First-principles data

crystal  space group  system  functional  result  measured
L21 Fe$_2$MnSi  -  -  DFT (PBE)  maximum local moment m$_{max}$ 2.45 μB; saturation magnetization 0.00 T; magnitude of the spin polarisation of the Fermi-level density of states 0.0 %; energetic preference for ferromagnetism over the lowest-lying alternative ordering -11 meV per magnetic atom  saturation moment per atom 0.625 μB (isothermal magnetization at 100 K)
CeOs2Si2  I4/mmm  no spin  r2SCAN meta-GGA  B$_0$ 171 GPa  -
Mg3NiCuSb3  P3m1  -  r2SCAN meta-GGA  ΔE$_f$ -0.4 eV atom⁻¹  -
tetragonal LuO$_4$Rb  I$\bar{4}$2d, no. 122  -  r2SCAN meta-GGA  ΔE$_f$ -2.0 eV atom⁻¹  -
tetragonal Cl$_2$Cu  I$\bar{4}$2d, no. 122  -  r2SCAN meta-GGA  energetic preference for ferromagnetism over the lowest-lying alternative ordering -23 meV per magnetic atom  -
orthorhombic CuMnO$_3$  Pnma, no. 62  -  r2SCAN meta-GGA  volume per atom 10 Å³/atom  -
hexagonal KSe$_3$Ta  P6$_3$mc, no. 186  -  a learned potential, which relaxed it where DFT didn't  MLIP-relaxed volume 27.37 Å³/atom; formation energy from geometry optimization with a machine learning interatomic potential alone -1.043 eV atom⁻¹; MLIP E$_{hull}$ (MLIP-relaxed structure) 33 meV/atom  -
monoclinic C$_3$K$_2$O$_7$  C2, no. 5  -  DFT (PBEsol)  ΔE$_f$ -1.6 eV atom⁻¹  -
monoclinic CoO$_4$Sr$_2$  C2/m, no. 12  -  r2SCAN+U  density ρ 4.75 g/cm³  -
trigonal Ba$_3$O$_9$Tc$_2$Ti  P$\bar{3}$m1, no. 164  -  r2SCAN meta-GGA  ΔE$_f$ -2.8 eV atom⁻¹  -
tetragonal N$_2$SbU$_2$  I4/mmm, no. 139  -  r2SCAN meta-GGA  ΔE$_f$ -1.5 eV atom⁻¹  -
rhombohedral AsCoFe$_3$  R3m, no. 160  -  r2SCAN meta-GGA  volume per atom 12 Å³/atom  -
orthorhombic CuEu$_2$LiSb$_2$  Pmmn, no. 59  -  r2SCAN meta-GGA  ΔE$_f$ -1.0 eV atom⁻¹  -
triclinic B$_2$MgO$_5$Zn  P$\bar{1}$, no. 2  -  HSE06 hybrid DFT  calculated band gap 6.3 eV  -
rhombohedral Pt$_4$Sb$_6$Sn$_7$  R3, no. 146  -  DFT (PBE)  volume per atom 26 Å³/atom  -
LiSr3BeAs3  P21/m  -  HSE06 hybrid DFT  calculated band gap 1.4 eV  -